TaTi$_{3}$N$_{4}$ in P$\bar{3}$m1 by WC => average DOS within approximately ±0.2 eV of the Fermi level 0.625 states/eV per atom
NiFe$_{2}$ in Fm$\bar{3}$m by revPBE => average DOS within approximately ±0.2 eV of the Fermi level 1.081 states/eV per atom, mean Fermi speed 2.705 10⁵ m/s, spin polarization near E$_{F}$ -72.71 %, largest on-site spin moment 2.777 μB
ZrMoN$_{2}$ in P$\bar{3}$m1 by PW91 => average DOS within approximately ±0.2 eV of the Fermi level 0.312 states/eV per atom, mean Fermi speed 3.627 10⁵ m/s
KCdI$_{3}$ in Pm$\bar{3}$m by PBEsol => average DOS within approximately ±0.2 eV of the Fermi level 0.366 states/eV per atom
NbTi$_{3}$Si$_{2}$Ge$_{2}$ in Pmmm by rSCAN => average DOS within approximately ±0.2 eV of the Fermi level 0.543 states/eV per atom
TiSSe in P3m1 by vdW-DF2 => average DOS within approximately ±0.2 eV of the Fermi level 0.135 states/eV per atom
MgAgSb in F$\bar{4}$3m by PBE => average DOS within approximately ±0.2 eV of the Fermi level 0.163 states/eV per atom, mean Fermi speed 7.206 10⁵ m/s
TaRu$_{2}$Al in P4/mmm, ε_[100] = -1.5%, uniaxial by PBE => average DOS within approximately ±0.2 eV of the Fermi level 0.248 states/eV per atom, mean Fermi speed 4.686 10⁵ m/s, strain energy per atom 3.733 meV atom⁻¹, uniaxial stress (+ tensile, − compressive) -5.099 GPa
WMoP3Sb in Cm by PBEsol => average DOS within approximately ±0.2 eV of the Fermi level 0.179 states/eV per atom
HfZrNb$_{2}$N$_{4}$ in Pmm2, (001)-plane biaxial strain: +2% by r2SCAN => average DOS within approximately ±0.2 eV of the Fermi level 0.421 states/eV per atom, strain energy per atom 16.61 meV atom⁻¹, mean biaxial stress (tension positive) 11.70 GPa
AlSn in P-6m2, -3% uniaxial strain along [0001] by r2SCAN => average DOS within approximately ±0.2 eV of the Fermi level 0.325 states/eV per atom, uniaxial stress (+ tensile, − compressive) -4.345 GPa
Ag by r2SCAN => average DOS within approximately ±0.2 eV of the Fermi level 0.259 states/eV per atom, mean Fermi speed 14.68 10⁵ m/s
CaF2-type NiSi$_{2}$, applied [001]–[110] shear of +1.8% by PBEsol => average DOS within approximately ±0.2 eV of the Fermi level 0.299 states/eV per atom, mean Fermi speed 6.532 10⁵ m/s, strain energy per atom 0.951 meV atom⁻¹, shear stress 1.348 GPa
ScGa$_{2}$AlN$_{4}$ in Cmmm, fixed ScIn$_{2}$AlN$_{4}$ cell by PBEsol (remark: doubtful) => average DOS within approximately ±0.2 eV of the Fermi level 0.046 states/eV per atom
Pt$_{4}$Pd$_{2}$GeSi$_{2}$ in Immm, uniaxially strained by +3% along [010], zero transverse strain by PBE => average DOS within approximately ±0.2 eV of the Fermi level 0.340 states/eV per atom, strain energy per atom 10.78 meV atom⁻¹, uniaxial stress (+ tensile, − compressive) 6.778 GPa
HfMo$_{2}$C$_{2}$Si in P3m1, fixed HfTa$_{2}$C$_{2}$Si cell by r2SCAN => average DOS within approximately ±0.2 eV of the Fermi level 0.782 states/eV per atom
MnGe in P2$_{1}$3, +1.5% equibiaxial strain in (001), other strain components zero by PBEsol => average DOS within approximately ±0.2 eV of the Fermi level 0.538 states/eV per atom, spin polarization near E$_{F}$ -9.95 %, largest on-site spin moment 2.094 μB, strain energy per atom 5.415 meV atom⁻¹, mean biaxial stress (tension positive) 5.040 GPa [experimental value: MnGe (P213): ordered moment 1.81 μB (for Mn, in a model of a helix of constant moment, at 1.8 K, by neutron diffraction, on a powder)]
CoNi$_{2}$Si$_{6}$ in Immm, ε_[100] = +2%, uniaxial by LAK => average DOS within approximately ±0.2 eV of the Fermi level 0.131 states/eV per atom, strain energy per atom 3.468 meV atom⁻¹, uniaxial stress (+ tensile, − compressive) 4.256 GPa
AgCu$_{2}$Ga in F$\bar{4}$3m, fixed AgCu$_{2}$Al cell by PBEsol => average DOS within approximately ±0.2 eV of the Fermi level 0.267 states/eV per atom, mean Fermi speed 12.11 10⁵ m/s
HfZrMo2N4 in Pmm2 by WC => average DOS within approximately ±0.2 eV of the Fermi level 0.313 states/eV per atom
TaAl$_{3}$ in Cmmm by LAK => average DOS within approximately ±0.2 eV of the Fermi level 0.443 states/eV per atom, mean Fermi speed 5.973 10⁵ m/s
AlB$_{2}$ in P6/mmm, (10$\bar{1}$0)-plane biaxial strain: +0.75% by rSCAN => average DOS within approximately ±0.2 eV of the Fermi level 0.118 states/eV per atom, strain energy per atom 1.342 meV atom⁻¹, mean biaxial stress (tension positive) 3.591 GPa
SnPtSe4 in P2/m by PBE (remark: doubtful) => average DOS within approximately ±0.2 eV of the Fermi level 0.089 states/eV per atom
Ni3In2Bi2 in C2/m, +1.5% biaxial strain in the (100) plane by AM05 => average DOS within approximately ±0.2 eV of the Fermi level 0.534 states/eV per atom